C4H6CuN6S2 (P21/c): calculated and measured properties

Volume. Calculations give 10.79 Å³/atom with r2SCAN+rVV10. Measurements give 11.22 Å³/atom (150 K, diffraction).